First-principles data

SrGa2Zn2 [Imm2] / LDA (remark: doubtful: it includes the strain energy of another functional's geometry) / formation energy per atom: -0.3 eV/atom
rhombohedral BFO [R3c, No. 161], +2.4% biaxial (0001) strain at constant perpendicular cell length / PBEsol / largest local spin magnetic moment μ_spin: 3.664 μ_B / average in-plane stress (tensile positive): 7.601 GPa [observed: BiFeO3 (R3c): ordered moment = 3.9 μB (for Fe, give or take 0.2, including the spin that spreads onto neighbouring oxygen, at 5 K, by inelastic neutron scattering, on a single crystal)]